Computed values

Rb2MgZn2Se4 (C2/m); SevenNet-l3i5 (machine-learned potential); atomic volume: 27.5 Å³ per atom
InSb-IV (Cmcm, No. 63), +1.2% uniaxial strain along [001]; r2SCAN-L; atomic volume: 29.2 Å³ per atom; vs experiment: unstrained InSb (F-43m): volume 33.85 Å³/atom (diffraction)
CsRbK2CdAs2 (R3m, No. 160); GGA-PBEsol; softest optical mode frequency at q = 0 (negative if unstable): 29.95 cm-1
SrCu2SiS3Se (P1); r²SCAN; electron effective mass: 0.45 m₀
KNaTl2I4 (P2/m); evGW@r2SCAN; calculated bandgap energy: 4.84 eV
ZrCoNi4 (F-43m, No. 216), at 2.5 GPa; HSE12s (remark: doubtful: the run may have ended in a false, metastable or unconverged electronic or spin state); electronic DOS in a window of about ±0.2 eV centered on the Fermi energy: 0.409 states/eV per atom; spin polarisation in the vicinity of the Fermi level: -0.73 %; maximum local spin moment: 1.969 μB
Sr3InO (Pm-3m, No. 221), +2% biaxial strain in the (001) plane; SevenNet-l3i5 (machine-learned potential); atomic volume: 29.5 Å³ per atom
Cu3Si (Pm-3m, No. 221); GGA-PBEsol; softest optical mode frequency at q = 0 (negative if unstable): 143.6 cm-1